{"compound": "Mo3NbC4", "space_group": "Fmm2, #42", "method": "PBEsol", "volume per atom [A^3/atom]": 10}
{"compound": "CdS", "space_group": "R3m", "method": "Stillinger-Weber (force field)", "volume per atom [A^3/atom]": 25, "observed": "CdS (F-43m): volume 24.81 Å³/atom (diffraction)"}
{"compound": "TaRh5", "space_group": "Cmmm", "system": "-0.5% biaxial strain in the (010) plane", "method": "PBEsol", "volume per atom [A^3/atom]": 14}
{"compound": "BaSrNi2Zn2Ge4", "space_group": "C222", "system": "at 12 GPa", "method": "PBEsol", "volume per atom [A^3/atom]": 17}
{"compound": "Al4Cu2Fe", "space_group": "R-3m, #166", "system": "R-3m order with 100% unlike pairs", "method": "PET-OMat-S (machine-learned potential)", "volume per atom [A^3/atom]": 14}
{"compound": "FeLuGe2", "space_group": "Cmcm, #63", "method": "MACE-MPA-0 (machine-learned potential)", "volume per atom [A^3/atom]": 18}
{"compound": "Ir2PdPtFe6", "space_group": "P4mm, #99", "method": "MACE-MPA-0 (machine-learned potential)", "remark": "not the ground state", "volume per atom [A^3/atom]": 13}
{"compound": "chalcopyrite CdSiAs2", "space_group": "I-42d, #122", "system": "+2% uniaxial strain along [001]", "method": "r2SCAN", "volume per atom [A^3/atom]": 24}
{"compound": "Pb2LiKS3", "space_group": "Cm, #8", "method": "PBEsol", "volume per atom [A^3/atom]": 30}
{"compound": "PdTiGe", "space_group": "Pnma, #62", "system": "+1% uniaxial strain along [001]", "method": "r2SCAN", "volume per atom [A^3/atom]": 16, "observed": "unstrained PdTiGe (P-62m): volume 15.52 Å³/atom (293 K, diffraction)"}
{"compound": "Au2C2N2TeSe", "space_group": "P3m1", "method": "r2SCAN", "volume per atom [A^3/atom]": 26}
{"compound": "C8H4N2S2", "space_group": "P21/c, #14", "system": "at 4 GPa", "method": "r2SCAN+rVV10", "volume per atom [A^3/atom]": 10, "observed": "C8H4N2S2 (P21/c) at ambient pressure: volume 11.69 Å³/atom (153 K, diffraction)"}
{"compound": "Sn2PdCa", "space_group": "Cmcm, #63", "system": "at 4 GPa", "method": "PBEsol", "volume per atom [A^3/atom]": 21}
{"compound": "CoNiAl12", "space_group": "P-1", "method": "PET-OMAD-S (machine-learned potential)", "volume per atom [A^3/atom]": 15}
{"compound": "Ga3AlIn2Se6", "space_group": "P1, #1", "system": "Cm order", "method": "rev-vdW-DF2", "volume per atom [A^3/atom]": 27}
{"compound": "Ba2SnOS3", "space_group": "Immm", "method": "WC", "volume per atom [A^3/atom]": 24}